Calculated properties

compound, space group, case, functional, remark, result, expt.
orthorhombic GaInAsSb, Pmm2, +1% uniaxial strain along [010], PBE, -, cell volume per atom 30 Å³/atom, -
tetragonal W2TiGeSi5, I4mm, -, PBEsol, -, formation energy per atom -0.4 eV/atom, -
orthorhombic WCrSi4, Cmmm, -0.8% biaxial strain in the (001) plane, LDA, -, electronic density of states near the Fermi level (within about 0.2 eV) 0.111 states/eV per atom; mean in-plane stress (negative in compression) -4.791 GPa, -
chernovite-(Y) (YAsO4), -, +0.8% uniaxial strain along [100], PBE, -, ΔE vs. the undeformed cell 0.402 meV per atom; applied uniaxial stress (σ > 0 for tension) 1.429 GPa, -
wurtzite SiGe, -, -, GW (G0W0@PBE), -, theoretical direct band gap 0.943 eV, -
monoclinic GeC, Cm, -, PBEsol, -, cell volume per atom 12 Å³/atom, -
Mo, -, at 1.5 GPa, PET-OMat-S (machine-learned potential), -, cell volume per atom 16 Å³/atom, Mo (Im-3m) at ambient pressure: volume 15.59 Å³/atom (diffraction)
monoclinic Rb2VMo3O12, C2, -, r2SCAN, -, maximum site-projected spin moment 0.920 μB, -
hexagonal La5Si3, P63/mcm, on the lattice of La5Ge3, PBE, -, electronic density of states near the Fermi level (within about 0.4 eV) 1.056 states/eV per atom, -
tetragonal Na3Ag3O2I2, P-4m2, "+2% biaxial strain in the (001) plane, other dimensions held", MACE-MPA-0 (machine-learned potential), -, ΔE vs. the undeformed cell 4.622 meV per atom; mean in-plane stress (negative in compression) 1.696 GPa, -
NiFe, C2/m, +1.6% uniaxial strain along [001], PBEsol, -, net spin moment 1.6 μB per atom, "unstrained Fe0.5Ni0.5 (alloy, Fm-3m): saturation moment per atom 1.56 μB (single crystal, 300 K, disordered, volume magnetization)"
tetragonal Sr2HfZrO6, I4/m, -, PBE, -, min. optical phonon freq. at Γ (imag. as negative) -72.77 1/cm, -
orthorhombic GeC3, Pmm2, -, PBE+D3(BJ), -, cell volume per atom 12 Å³/atom, -
monoclinic InGa2AlO6, Cm, -2% uniaxial strain along [001], LDA, doubtful, directional harmonic mean hole mass ⟨1/mh*⟩⁻¹ 0.847 m0, -
cubic Sc3CdB, Pm-3m, at 6 GPa, r2SCAN+rVV10, -, electronic density of states near the Fermi level (within about 0.2 eV) 1.311 states/eV per atom, -
monoclinic Zn3CdSn2O8, Pm, -3.6% uniaxial strain along [001], PBEsol0, -, theoretical bandgap 3.0 eV, -
orthorhombic FePtPd2Ni4, Pmm2, -0.5% biaxial strain in the (010) plane, EAM (force field), -, ΔE vs. the undeformed cell 0.322 meV per atom; mean in-plane stress (negative in compression) -0.849 GPa, -
tetragonal Ba2HgFeS4, P4/mmm, -0.5% biaxial strain in the (110) plane, PBE, -, DOS at EF 0.301 states/eV per atom; spin polarization ratio near the Fermi energy -77.93 %; maximum site-projected spin moment 2.972 μB, -
orthorhombic ZnSiN2, Pna21, -0.5% biaxial strain in the (001) plane, PBEsol, -, electron band mass 0.33 m0, -
Hf3Si3N8, Imm2, at 8 GPa, PBEsol, -, theoretical direct band gap 2.083 eV, -
Ta3AlC2 MAX phase, -, -2.25% biaxial strain in the (0001) plane, PBE, -, cell volume per atom 13 Å³/atom, "unstrained Ta3AlC2 (P63/mmc): volume 13.32 Å³/atom (293 K, diffraction)"
orthorhombic Ba2ScNbO6, Amm2, -, PBEsol, -, ρ_calc 6.054 g/cm^3; average nearest-neighbour interatomic distance 2.134 angstrom; cell parameter a 8.220 angstrom; b 5.817 angstrom; lattice parameter c 5.834 angstrom; mean distance between the barium site and the 12 closest atoms 2.918 angstrom, -
cubic RuO4, P-43n, -1.2% biaxial strain in the (111) plane, PET-MAD-S 1.6+D3(BJ) (machine-learned potential), -, ΔE vs. the undeformed cell 0.369 meV per atom; mean in-plane stress (negative in compression) -0.299 GPa, -
monoclinic Sn2GeSiO8, P2/m, -2% biaxial strain in the (001) plane, HSE06, -, theoretical direct band gap 3.599 eV, -
tetragonal Ba3ZrPb2O9, P4/mmm, -, r2SCAN+rVV10, doubtful, electronic density of states near the Fermi level (within about 0.4 eV) 0.049 states/eV per atom, -
hexagonal ScN, P63/mmc, +0.75% biaxial strain in the (0001) plane, PET-OMat-S (machine-learned potential), -, cell volume per atom 14 Å³/atom, unstrained ScN (Fm-3m): volume 10.94 Å³/atom (diffraction)
monoclinic SnSi11, C2, -, PET-OMat-S (machine-learned potential), without LO-TO splitting, highest Γ-point phonon frequency 496 1/cm, -
rhombohedral La3Ir2, R-3, -, BLYP, -, electronic density of states near the Fermi level (within about 0.4 eV) 0.846 states/eV per atom, -
bcc In, -, -, LAK, -, cell volume per atom 30 Å³/atom, In (I4/mmm): volume 26.14 Å³/atom (diffraction)
tetragonal Pb2ZrSnO6, P4/mmm, -, PW91, -, theoretical bandgap 2.4 eV, -
monoclinic LiCaHSiO4, P21, -, revPBE, -, theoretical direct band gap 5.576 eV, -
tetragonal Li4PbN2, I41/amd, -, MACE-MPA-0 (machine-learned potential), -, formation energy per atom -0.2 eV/atom, -